We ran DFT-PBEsol on delafossite AgInO2 in R-3m (-3% biaxial strain in the (11-20) plane, other dimensions held) and found that its theoretical direct gap Eg,dir is 1.311 eV. Experiment gives unstrained AgInO2 (3-layer polytype, R-3m) a smallest direct gap of 3.0 eV (powder, diffuse reflectance). We ran DFT-r2SCAN on AuCs4I2Cl in P-1, triclinic (with the lattice vectors of Rb4AuI2Cl) and found that its mean NN distance is 3.488 Å and its average of the 6 shortest interatomic distances from the Cs site is 3.564 Å. We ran DFT (LDA) on C4Cl4S3 in P-1, triclinic (P = 1 GPa) and found that its me* is 1.06 m0. When MnCoNiAu6 in Cm is calculated with PBEsol+DMFT, the largest persistent d-electron local moment in the paramagnet is 3.939 μB and the maximum equal-time d-shell moment is 4.023 μB. When intermetallic Ru2Co2Ni5 in C2/m, monoclinic is calculated with MACE-MPA-0 (machine-learned potential), the lowest zone-center optical phonon frequency (negative if imaginary) is 141.0 cm⁻¹. We ran DFT (LDA) on the strontium platinum silicide Sr2Pt4Si3 in I-4m2, tetragonal (ε_biax = -2% in the (100) plane) and found that its N(E) within ~0.2 eV of EF is 0.614 states/eV per atom. When SnBr2I2 in C2/c, monoclinic (P = 0.5 GPa) is calculated with DFT (LDA), the theoretical bandgap is 1.78 eV. We ran DFT-r2SCAN on intermetallic MnFe2Ni in P4/mmm, tetragonal (ε_biax = +0.8% in the (001) plane) and found that its magnetization M is 2.48 μ_B/atom. When the cobalt platinum palladium silicide CoPtPd2Si5 in P3m1, trigonal is calculated with vdW-DF-cx (remark: doubtful: it includes the strain energy of another functional's geometry), the heat of formation is -0.28 eV per atom. We ran DFT (LDA) on PbCu2SiTe4 in I222 (remark: doubtful: the gap is so narrow that the bands may be crossed or inverted) and found that its theoretical bandgap is 0.09 eV. We ran DFT-PBEsol on the scandium aluminum oxide Sc9Al3O2 in P-3m1, trigonal (ε_[11-20] = -1.2%, uniaxial) and found that its ΔE vs. the undeformed cell is 1.239 meV/atom and its σ (uniaxial, tension positive) is -1.840 GPa. When the gadolinium nickel antimonide GdNiSb2 in P4/nmm, tetragonal is calculated with MS0, the magnetization M is 1.79 μ_B/atom. We ran DFT-HSE06 on the hafnium germanide Hf2Ge in I4/mcm, tetragonal (ε_[110] = +3%, uniaxial) (remark: doubtful) and found that its ΔE vs. the undeformed cell is 11.03 meV/atom. When Zn4Mg4S7Se in P3m1, trigonal is calculated with AM05, the hole effective mass mh* harmonically averaged over directions is 0.666 m0. When the barium platinum nickel antimonide Ba2PtNiSb2 in P-6m2, hexagonal is calculated with DFT-HSE06, the N(E) within ~0.2 eV of EF is 0.572 states/eV per atom, the spin polarization near the Fermi level is -30.05 % and the highest spin magnetic moment among all atomic sites is 0.176 μB. We ran HLE17 on ZrTeFI in R3m, rhombohedral and found that its me* is 2.10 m0. When intermetallic Nb4Co3Ni3Al2 in Pm, monoclinic is calculated with DFT-HSE06, the theoretical bandgap is 0.00 eV. We ran DFT-PBEsol on MnFe8Pd2Ni in Pmm2 (+2.4% uniaxial strain along [001], other dimensions held) (remark: doubtful) and found that its N(E) within ~0.4 eV of EF is 1.109 states/eV per atom, its spin polarization near the Fermi level is -26.38 %, its highest spin magnetic moment among all atomic sites is 2.721 μB, its ΔE vs. the undeformed cell is 4.852 meV/atom and its σ (uniaxial, tension positive) is 5.226 GPa. We ran DFT-r2SCAN on SrPtS2O in Cmcm and found that its hole effective mass mh* harmonically averaged over directions is 2.015 m0. When Mn3Fe3Co2Ni2 in P4mm (-1.5% biaxial strain in the (001) plane) is calculated with SevenNet-l3i5 (machine-learned potential), the volume is 10.8 Å³ per atom. We ran PET-OMAD-S (machine-learned potential) on NiAs-type magnesium telluride (ε_biax = +1.5% in the (0001) plane) and found that its ΔE vs. the undeformed cell is 3.460 meV/atom and its half-trace of the in-plane stress tensor (compression negative) is 1.409 GPa. When InBi2O4F in C2/m, monoclinic (ε_biax = -0.8% in the (001) plane) is calculated with PBEsol+D3(BJ), the ΔE vs. the undeformed cell is 1.131 meV/atom and the half-trace of the in-plane stress tensor (compression negative) is -1.681 GPa. When AgNSiO in Cmcm, orthorhombic is calculated with rVV10, the N(E) within ~0.2 eV of EF is 0.379 states/eV per atom. When Fe8Zr2SiGe3 in Amm2, orthorhombic (moments aligned ferromagnetically) is calculated with HISS, the theoretical bandgap is 0.00 eV.